Simulation summary

HSE gives In5GaAs6 (P-4m2) (on the lattice of In5GaP6) a calculated bandgap energy of 1.13 eV.
HSE gives CsRb2PF6 (R3) a wavenumber of the lowest-lying optical phonon at the Brillouin zone centre (negative if imaginary) of 50.03 cm-1.
PET-MAD-S 1.6 (machine-learned potential) predicts that CsNa2RbSe2 (P4mm) has a wavenumber of the lowest-lying optical phonon at the Brillouin zone centre (negative if imaginary) of 55.42 cm-1.
WC+SOC gives Nb3Rh (Pm-3n) a DOS near EF (about ±0.2 eV) of 0.790 states/eV per atom.
MS2 gives dicalcium cuprate (Immm) (-3% strain applied along the [100] axis) a DOS near EF (about ±0.2 eV) of 0.116 states/eV per atom.
In experiments on Ti2AlN (MAX phase, P63/mmc), the resistivity is 25 μΩ cm (300 K, residual resistivity ratio 8.5). In experiments on Ti2AlN (P63/mmc), the resistivity is 25 μΩ cm (ceramic). GGA-PBEsol predicts that Ti2AlN (R3m) has a phonon-limited basal-plane resistivity at 300 K of 14.67 μΩ-cm, a phonon-induced electrical resistivity in the c direction at 300 K of 33.67 μΩ-cm, an electron-phonon coupling constant λ of 0.258 and an electron mean free path λ (300 K) of 8.346 nm.
AM05 gives Pb5S5Se2Sn2 (R3m) a V/N of 26.0 A^3/atom.
In experiments on GaMnPt (P63/mmc), the volume is 15.08 Å³/atom (diffraction). optB88-vdW predicts that hexagonal GaMnPt (P6_3/mmc) has a V/N of 14.8 A^3/atom.